DFT results

When Ir₄AgCu (space group Amm2) is calculated with DFT-LDA, the electronic DOS in a window of about ±0.2 eV centered on the Fermi energy is 1.267 states/eV per atom.
When TaV₂C₂ (space group R3̄m) (ε_biax = +1.6% in the (112̄0) plane, all other strains zero) is calculated with r2SCAN meta-GGA, the electronic DOS in a window of about ±0.2 eV centered on the Fermi energy is 0.530 states/eV per atom, the strain energy per atom is 10.43 meV atom⁻¹ and the half-trace of the in-plane stress tensor (compression negative) is 9.155 GPa.
We ran TASK on SrPd₅Ge₂ (space group Immm) (under an applied pressure of 3 GPa) and found that its electronic DOS in a window of about ±0.2 eV centered on the Fermi energy is 0.371 states/eV per atom.
We ran DFT (PBEsol) on PdAu2Zn5 (space group I4/mmm) (at 8 GPa) and found that its electronic DOS in a window of about ±0.2 eV centered on the Fermi energy is 0.209 states/eV per atom.
We ran vdW-DF3-opt1 on V2MoGe2 (space group P4/mbm) (-1% biaxial strain in the (110) plane) and found that its electronic DOS in a window of about ±0.2 eV centered on the Fermi energy is 0.918 states/eV per atom.
We ran DFT (PBEsol) on Tl (thallium) (space group Im3̄m) and found that its electronic DOS in a window of about ±0.2 eV centered on the Fermi energy is 0.445 states/eV per atom, its mean Fermi speed is 12.88 10⁵ m/s, its Voigt–Reuss–Hill shear modulus is 7.53 GPa, its Young's modulus (Voigt–Reuss–Hill average) is 21.14 GPa, its C11 is 41.18 GPa and its C12 is 34.62 GPa. In the lab, it shows a C11 of 43 GPa (at 523 K, by inelastic neutron scattering) and a C12 of 39 GPa (at 523 K, by inelastic neutron scattering). In the lab, Tl (P63/mmc) shows a Young's modulus of 8 GPa (298 K). In the lab, Tl (hcp, P63/mmc) shows a shear modulus of 2.75 GPa.
When Mn₄ZrFe₅ (space group P4/mmm) (under an applied pressure of 6 GPa) is calculated with PBEsol+SOC, the electronic DOS in a window of about ±0.2 eV centered on the Fermi energy is 1.457 states/eV per atom, the maximum site-projected spin moment is 1.880 μB and the magnitude of the largest atomic orbital magnetic moment is 0.046 μB.
We ran r2SCAN meta-GGA on NbCo₂Al₃ (space group P4/mmm) and found that its electronic DOS in a window of about ±0.2 eV centered on the Fermi energy is 0.509 states/eV per atom, its Voigt–Reuss–Hill shear modulus is 110.8 GPa, its Young's modulus (Voigt–Reuss–Hill average) is 275.6 GPa, its C11 is 318.4 GPa, its C12 is 105.2 GPa and its C13 is 125.2 GPa.
We ran r2SCAN+SOC on FeIr₃ (space group Pm3̄m) (lattice parameters set to UIr₃ values) and found that its electronic DOS in a window of about ±0.2 eV centered on the Fermi energy is 1.071 states/eV per atom, its maximum site-projected spin moment is 3.482 μB and its magnitude of the largest atomic orbital magnetic moment is 0.092 μB.
When Sn₃MgS₄ (space group Pm3̄m) is calculated with r2SCAN meta-GGA, the electronic DOS in a window of about ±0.2 eV centered on the Fermi energy is 0.022 states/eV per atom, the Voigt–Reuss–Hill shear modulus is 35.08 GPa, the Young's modulus (Voigt–Reuss–Hill average) is 88.56 GPa, the C11 is 147.4 GPa, the C12 is 19.45 GPa and the C44 is 22.91 GPa.
When FePt₃Pd₃ (space group Cm) is calculated with r2SCAN meta-GGA, the electronic DOS in a window of about ±0.2 eV centered on the Fermi energy is 0.935 states/eV per atom, the spin polarization around the Fermi energy is -27.40 % and the maximum site-projected spin moment is 3.449 μB.
We ran DFT-LDA on Hf₃CoNi₂Si₃ (space group P3m1) (remark: doubtful: the average over energy may be far from the value at the Fermi level itself, and can even change the other way) and found that its electronic DOS in a window of about ±0.2 eV centered on the Fermi energy is 0.584 states/eV per atom.
When Hf₃Sn (space group P6₃/mmc) is calculated with HSE06 hybrid DFT, the electronic DOS in a window of about ±0.2 eV centered on the Fermi energy is 0.643 states/eV per atom.
When Fe₄Pt₃Mn (space group C2/m) is calculated with DFT (PBEsol), the electronic DOS in a window of about ±0.2 eV centered on the Fermi energy is 0.913 states/eV per atom, the spin polarization around the Fermi energy is -15.53 % and the maximum site-projected spin moment is 3.039 μB.
We ran HSE06 hybrid DFT on HfNb₂Mo (space group Immm) and found that its electronic DOS in a window of about ±0.2 eV centered on the Fermi energy is 0.846 states/eV per atom and its mean Fermi speed is 5.082 10⁵ m/s.
When MgMn₂Rh₃ (space group P4/mmm) is calculated with DFT-LDA, the electronic DOS in a window of about ±0.2 eV centered on the Fermi energy is 0.875 states/eV per atom, the spin polarization around the Fermi energy is 71.19 % and the maximum site-projected spin moment is 3.169 μB.
When InHfTi₂N₄ (space group P2/m) (applied [001]–[010] shear of +2.25%) is calculated with DFT-LDA, the electronic DOS in a window of about ±0.2 eV centered on the Fermi energy is 0.485 states/eV per atom.
When HgSnBi₂ (space group Fm3̄m) is calculated with HLE17 (remark: doubtful), the electronic DOS in a window of about ±0.2 eV centered on the Fermi energy is 0.672 states/eV per atom and the mean Fermi speed is 7.850 10⁵ m/s.
When Ca₄RhAg₃ (space group R3̄m) is calculated with mBEEF, the electronic DOS in a window of about ±0.2 eV centered on the Fermi energy is 0.452 states/eV per atom.
When InAuSb (space group F-43m) is calculated with HSE12s, the electronic DOS in a window of about ±0.2 eV centered on the Fermi energy is 0.487 states/eV per atom and the mean Fermi speed is 9.107 10⁵ m/s.
When Nb₈Re (space group I4/mmm) (under an applied pressure of 4 GPa) is calculated with GAM, the electronic DOS in a window of about ±0.2 eV centered on the Fermi energy is 1.148 states/eV per atom.
When Au₈In (space group I4/mmm) ([110] axis strained uniaxially by -2.25%) is calculated with DFT (PBEsol), the electronic DOS in a window of about ±0.2 eV centered on the Fermi energy is 0.319 states/eV per atom, the strain energy per atom is 1.004 meV atom⁻¹ and the uniaxial stress (tension positive) is -0.574 GPa.
When Fe5Co2 (space group C2/m) is calculated with DFT-LDA, the electronic DOS in a window of about ±0.2 eV centered on the Fermi energy is 0.800 states/eV per atom, the spin polarization around the Fermi energy is -12.26 % and the maximum site-projected spin moment is 2.515 μB.
We ran r2SCAN+rVV10 on TaNi₂B₄ (space group Immm) (under an applied pressure of 1.5 GPa) and found that its electronic DOS in a window of about ±0.2 eV centered on the Fermi energy is 0.366 states/eV per atom.